trigonal Ca4Ta2O9(10-10) surface [P-3c1, no. 165] | r2SCAN | semilocal IP: 4.80 eV | semilocal electron affinity χ = E_vac − EC: -0.29 eV
CuZnAl2Si3BN8 [P-4], Fe on Al's site | the study of a defect (r²SCAN, against HSE06's band edges) | formation energy of the defect with the Fermi level at mid-gap, under growth conditions that favour it: 0.30 eV
rhombohedral KNi2AlO6 [R-3, no. 148] | r²SCAN+U | crystallographic density Dx: 3.58 g/cm3 | energy above the convex hull of competing phases: -8 meV per atom
Ba4Zn4Ge19 [R3c], (11-20) surface | r2SCAN | surface energy σ: 0.8 J/m^2
triclinic Ba13Nb14O42 [P-1, no. 2], neutral O vacancy defect | r2SCAN | M_tot(with vacancy) − M_tot(pristine): 0.00 μB
trigonal GdZr2N3 [P-3m1, no. 164] | r2SCAN | bulk modulus: 226 GPa
orthorhombic Ba3Sr4O7 [Immm, no. 71] | HSE06 | computed direct band gap: 3.86 eV
AgRu2S2Cl [I4/mmm] | r2SCAN | magnetic moment per atom: 0.0 μB/atom
tetragonal ZrTa4As [P4/nmm, no. 129] | PBEsol | magnetic moment per atom: 0.0 μB/atom
triclinic TlCaPb2SnV3O12(1-11) surface [P-1, no. 2] | r2SCAN | surface energy σ: 0.4 J/m^2
orthorhombic Zr2Se(100) surface [Pnnm, no. 58] | r2SCAN | ΔE_H* (r2SCAN): -1.43 eV
tetragonal LiPa3O8 [I4/mmm, no. 139] | B3LYP | formation energy from the elements: -3.8 eV/atom
monoclinic Hf5TiC4 [C2/m, no. 12] | r2SCAN | magnetic moment per atom: 0.0 μB/atom
MgAl2Te4 [Aem2] | HSE06 | computed electronic band gap: 2.4 eV
cubic La16CoTe15 [Im-3m, no. 229] | r²SCAN+rVV10 | crystallographic density Dx: 6.50 g/cm3 | energy above the convex hull of competing phases: 12 meV per atom | atomisation energy per atom: 5.16 eV/atom | N(EF): 0.61 per eV per atom
rhombohedral Ti10Hg7N6 [R3m, no. 160] | r2SCAN | formation energy from the elements: -1.1 eV/atom
cubic MgHfPtZn [F-43m, no. 216] | r2SCAN | formation energy from the elements: -0.7 eV/atom
orthorhombic HfAsN [Cmcm, no. 63] | r2SCAN | bulk modulus: 112 GPa
hexagonal BeSi2C3 [P6_3/mmc, no. 194] | r2SCAN | r2SCAN electronic dielectric constant: 7.04
cubic Au2CuAl(110) surface [Fm-3m, no. 225] | RPBE | ΔE_H (RPBE): 0.23 eV | RPBE-calculated adsorption energy E_ads for CO: -0.42 eV | H adsorption energy minus CO adsorption energy (RPBE): 0.66 eV
rhombohedral ZrTaC2(10-14) surface [R-3m, no. 166] | LDA | work function Φ: 3.8 eV
chalcostibite copper antimony disulfide | r²SCAN+D4 | bulk modulus: 54 GPa [lab value: bulk modulus 49 GPa (single crystal, synchrotron single-crystal XRD in neon)]
rhombohedral Al2Ti5N3 [R-3m, no. 166] | r2SCAN | mean atomic volume: 12 A^3/atom
Y2Ti3O7S2 [Cmc21], (100) surface | r2SCAN | VBM depth below vacuum: 6.9 eV
rhombohedral Sr6BeTh6F30 [R-3, no. 148] | r²SCAN+rVV10 | formation energy from the elements: -4.2 eV/atom
tetragonal NaAlSe2 [I4/mcm, no. 140] | r²SCAN+rVV10 | crystallographic density Dx: 3.82 g/cm3 | energy above the convex hull of competing phases: 11 meV per atom | atomisation energy per atom: 3.77 eV/atom
ThNiSn [F-43m] | HSE06 | computed direct band gap: 0.61 eV | computed electronic band gap Eg with SOC included: 0.20 eV
Li31GdCO7Cl16 [P1] | a learned potential, on a structure that the potential relaxed and DFT didn't | mean atomic volume of the structure optimised with a machine-learned potential and not with DFT: 13.76 A^3/atom | E_f (MLIP energy and geometry, not DFT-relaxed): -1.936 eV/atom | machine-learned force field energy above the hull of competing phases (MLFF-optimised geometry, not optimised by DFT): 82 meV per atom
triclinic Lu12Zr10GeSiO42(-122) surface [P1, no. 1] | r2SCAN | surface energy σ: 1.0 J/m^2
hexagonal NaMg2HfZr2 [P-6m2, no. 187] | r²SCAN+rVV10 | formation energy from the elements: 0.1 eV/atom
Na3CuNb2Sb2O12 [P-1] | r2SCAN | crystallographic density Dx: 4.71 g/cm3 | energy above the convex hull of competing phases: 27 meV per atom | atomisation energy per atom: 5.06 eV/atom
tetragonal Ag19Te2 [P-4m2, no. 115] | r²SCAN+rVV10 (remark: with most of the surface rearranged) | weighted surface energy γ̄ (Wulff shape): 0.41 J/m^2 | fraction of the Wulff shape covered by the predominant {hkl} family: 72 % | Wulff shape flatness: 4.86 | crystal elongation from the Wulff construction: 1 | degree of sphericity of the equilibrium crystal habit: 0.62 | energy of formation of a 5 nm nanocrystal: 0.115 eV/atom